DFT results

| crystal | space group | case | theory | remark | result | observed |
|---|---|---|---|---|---|---|
| Cs2RbTl3I6 (cesium rubidium thallium iodide) | C2/m | -3.6% isotropic strain within the (001) plane | PBEsol | - | computed band-gap energy 3.0 eV | - |
| IrCuAl2 | Cmme | at 1.5 GPa | r2SCAN | - | maximum first-shell bond length around iridium 3.149 Å; volume change -0.767 % | - |
| TaSrNO2 | Pmc21 | uniaxially strained by +2% along [010] | HSE06 | - | computed smallest direct gap 2.456 eV; 50th-percentile optical transition energy 8.157 eV; E_strained − E_unstrained 3.714 meV/atom; tension-positive uniaxial stress 4.494 GPa | unstrained TaSrNO2 (perovskite, I4/mcm): optical gap 2.1 eV (powder, from absorption onset wavelength, diffuse reflectance) |
| Sc5Sb (scandium antimonide) | Cmmm | - | r2SCAN | - | heat of formation -0.4 eV atom⁻¹ | - |
| LuMn4Cu3O12 (lutetium manganese copper oxide) | Im-3 | same cell size and shape as LuV4Cu3O12 | PBEsol | - | computed band-gap energy 0.0 eV | - |
| PtAu4Cu3 intermetallic | Pmmm | - | r2SCAN | - | average DOS within approximately ±0.2 eV of the Fermi level 0.307 states/eV per atom | - |
| Sr2PtAuGa12 intermetallic | I4/mmm | - | HISS | - | computed band-gap energy 0.0 eV | - |
| Ca2Ge4Se3S3 | P2/m | - | SevenNet-l3i5 (machine-learned potential) | - | volume 23 Å^3/atom | - |
| AlGa6N2P5 | Cm | - | r2SCAN | - | heat of formation -0.5 eV atom⁻¹ | - |
| FePtNi14 intermetallic | Amm2 | -2.25% (100) biaxial strain, out-of-plane dimension fixed | HSE06 | - | computed band-gap energy 0.0 eV | - |
| Mo2SSe3 | Cm | - | r²SCAN+rVV10 | doubtful: it includes the strain energy of another functional's geometry | energy difference ΔE with respect to the P21/m ordered configuration 3.746 meV/atom | - |
| Ti2N2Se | P-3m1 | - | r2SCAN | - | heat of formation -1.5 eV atom⁻¹ | - |
| IrMn7 intermetallic | Fm-3m | +1% strain along the [001] axis, no transverse cell relaxation | PBEsol | - | degree of spin polarisation around EF 1.81 %; maximum site-projected spin moment 0.040 Bohr magnetons; E_strained − E_unstrained 1.428 meV/atom; tension-positive uniaxial stress 4.476 GPa | - |
| Zr2Zn3Al3 intermetallic | Pmmm | - | PBEsol | - | lowest optical phonon frequency at Γ (imaginary shown as negative) 117.7 1/cm | - |
| kotulskite (palladium monotelluride) | P63/mmc | - | optB88-vdW | - | average DOS within approximately ±0.2 eV of the Fermi level 0.556 states/eV per atom; mean Fermi velocity ⟨vF⟩ 5.432 10⁵ m/s; G_Hill 20.42 GPa; aggregate Young's modulus Y (VRH) 57.04 GPa; second-order elastic constant C11 121.0 GPa; second-order elastic constant C12 88.55 GPa | - |
| InSbO4 (indium antimonate) | Cmmm | - | HSE12s | - | computed band-gap energy 2.8 eV | - |
| LaPtPdIn2 intermetallic | P4/nmm | same cell size and shape as LaPtPdAl2 | PBEsol | - | nearest-neighbor distance averaged over all atoms 2.650 Å; average first-shell bond length around the In site 2.528 Å | - |
| Ga2SiSe | I-42d | sheared by +4.5% between the [100] and [001] axes | r2SCAN | - | computed band-gap energy 1.1 eV | - |
| VPt3 intermetallic | Pm-3m | - | RPA@PBEsol | doubtful: it includes the strain energy of another functional's geometry | heat of formation -0.5 eV atom⁻¹ | VPt3 (I4/mmm): formation enthalpy -110 kJ/mol (direct synthesis calorimetry at 1473 K) |
| ZrNbTa2Ge2 | P4mm | - | PBEsol | - | average DOS within approximately ±0.2 eV of the Fermi level 0.437 states/eV per atom | - |
| HfNiSi3 | Cmmm | - | AM05 | doubtful: it includes the strain energy of another functional's geometry | heat of formation -0.6 eV atom⁻¹ | - |
| Ni3Sb2 (nickel antimonide) | Ibam | - | MACE-MPA-0 (machine-learned potential) | without LO-TO splitting | highest-frequency Γ mode without LO–TO splitting 284 1/cm | - |
| Ag2Cr2SnS6 (silver chromium tin sulfide) | C2 | - | PBEsol | - | heat of formation -0.4 eV atom⁻¹ | - |
| Tl2LiMnH6 (thallium lithium manganese hydride) | P-3m1 | P = 2 GPa | LDA | - | volume 10 Å^3/atom | - |